* TiMo3Se2Te6 [P3m1], -2% uniaxial strain along [1-100]: LAK density of electronic states g(E) within roughly 0.4 eV on either side of the Fermi level 0.246 states/eV per atom
* ilmenite LiNbO3, +1% (11-20) biaxial strain: PBEsol cell volume per atom 11.2 Å3/atom; vs observed: unstrained LiNbO3 (R-3): volume 11.26 Å³/atom (diffraction)
* trigonal YAlN2 [P3m1], -0.5% (10-10) biaxial strain: r2SCAN E_strain 0.567 meV/atom, average in-plane stress (tensile positive) -1.113 GPa
* rhombohedral ordered In0.25Ga0.75P0.75As0.25 [R3m], (0001) in-plane biaxial strain of -1.5%, no out-of-plane cell relaxation: evGW@r2SCAN theoretical band-gap energy 1.47 eV
* tetragonal WRu3Ga2 [P4/mmm]: optB88-vdW density of electronic states g(E) within roughly 0.4 eV on either side of the Fermi level 0.575 states/eV per atom
* monoclinic Ba2Y2O5 [C2/m]: LDA average electron effective mass 0.65 m₀
* tetragonal PdAg3Zn4 [P4/mmm]: N12 lowest optical-branch frequency at the BZ center (negative for an imaginary mode) 41.07 1/cm
* tetragonal YCo2Si2 [I4/mmm]: PBEsol ρλ along the c-axis 10.61 10⁻¹⁶ Ω m²
* monoclinic KSeBiS [Cm]: MACE-MPA-0 (machine-learned potential) (remark: doubtful: the cell is unstable against strain in DFT) Hill-averaged shear modulus GH 5.12 GPa, polycrystalline Young's modulus (Hill) 13.35 GPa, νH 0.302, polycrystalline longitudinal elastic wave velocity vl 2.066 km s⁻¹, shear sound speed (polycrystalline) 1.099 km s⁻¹, θD^el 111.6 K
* rhombohedral Ca2PdSe [R-3m]: LMBJ average electron effective mass 0.14 m₀
* CuZn3 [I4/mmm]: HSE06 cell volume per atom 13.8 Å3/atom
* tetragonal Nb4Pt [I4/m]: r2SCAN ρ_calc 10.82 g/cm3, average nearest-neighbor distance 2.800 Å, unit-cell parameter a 7.158 Å, lattice constant c 3.395 Å, avg. distance from Nb to its 14 NNs 3.016 Å
* tetragonal Ta2Co [I4/mcm], -3% (001) biaxial strain: PET-OMAD-S (machine-learned potential) (remark: without LO-TO splitting) top zone-centre optical mode 286 1/cm
* monoclinic Cs2HgBr3Cl [Cm]: r2SCAN (remark: doubtful: two programs disagree under PBEsol) lattice constant c 8.172 Å
* KLi2Sb [Fm-3m]: HSE03 theoretical Eg^dir 2.253 eV
* Pb2Ge3C [Cm], at 2 GPa: MACE-MPA-0 (machine-learned potential) (remark: without LO-TO splitting) top zone-centre optical mode 533 1/cm
* trigonal La2GdPb9 [P-3m1]: SevenNet-l3i5 (machine-learned potential) cell volume per atom 30.4 Å3/atom
* trigonal NbWSiC3 [P3m1], +0.8% (10-10) biaxial strain: r2SCAN-L cell volume per atom 12.6 Å3/atom
* tetragonal ordered HfSiTe0.5Se0.5 [P4mm]: HSE06 density of electronic states g(E) within roughly 0.2 eV on either side of the Fermi level 0.081 states/eV per atom
* rhombohedral Sc2SbTe [R-3m], same cell size and shape as Sc2SbSe: r2SCAN density of electronic states g(E) within roughly 0.2 eV on either side of the Fermi level 0.448 states/eV per atom, mean carrier speed at the Fermi energy 5.628 10⁵ m/s, direction-averaged Drude plasma frequency 4.648 eV, intraband plasma frequency ωp (E ∥ ab) 4.721 eV, c-axis Drude plasma frequency 4.500 eV, mean ρ0 × λ over crystal directions 15.16 10⁻¹⁶ Ω m²
* TiV2Ru [F-43m], at 6 GPa: LAK cell volume per atom 14.0 Å3/atom
* monoclinic TiSn2S6 [C2/m]: r2SCAN+rVV10 (remark: doubtful: it includes the strain energy of another functional's geometry) enthalpy of formation -0.87 eV/atom
* Cu3AgCl4 [I-42m], +1.6% biaxial strain in the (001) plane: HSEsol theoretical Eg^dir 2.078 eV, E_strain 0.821 meV/atom, average in-plane stress (tensile positive) 0.399 GPa
* orthorhombic In2Au4SbBi [Fmmm]: rMS-RPBEl (remark: doubtful: it includes the strain energy of another functional's geometry) enthalpy of formation -0.11 eV/atom